Crystal  Space group  measured  Functional  Formation energy [eV per atom]
KAlF4  P4/mbm  -  r2SCAN meta-GGA  -3.6
DyPtP  P-6m2  -  r2SCAN meta-GGA  -1.5
BaBr2·2H2O  I4mm  BaH4(BrO)2 (C2/c): formation enthalpy = -1366 kJ/mol (table of standard values taken from Lange's Handbook)  r2SCAN meta-GGA  -1.5
Zr2HgPbN  P-3m1  -  r2SCAN meta-GGA  -0.9
cubic double perovskite Ba2ZnUO6  -  -  r2SCAN+rVV10  -3.1
Ti4GaC3 MAX phase  -  -  r2SCAN meta-GGA  -0.9
Tl2AlBS4  C2  -  r2SCAN meta-GGA  -0.7
LaThTc3Os  P-3m1  -  DFT (PBE)  -0.1